Calculations on Sr3Sc4O9 (R3) with r²SCAN yield a volume of 13.7 Å^3/atom.

With r2SCAN+rVV10, we obtain for Hg2Mo3I7Cl (P-1) a volume of 33.5 Å^3/atom.

Calculations on BeCdSn2P4 (I-4) with r²SCAN yield a volume of 22.6 Å^3/atom.

With r²SCAN, we obtain for Au3Ti6N4 (R3m) a volume of 12.5 Å^3/atom.

With r²SCAN, we obtain for ScWO4Cl (P4/nmm) a volume of 17.9 Å^3/atom.

With r2SCAN+rVV10, we obtain for Na4Pd3Ge4 (P4/mnc) a volume of 19.2 Å^3/atom.

With r2SCANh, we obtain for PtS (P42/mmc) a volume of 18.6 Å^3/atom. In the lab, it shows a volume of 18.36 Å³/atom (diffraction).

With r²SCAN, we obtain for SrSnF6 (R-3) a volume of 13.2 Å^3/atom.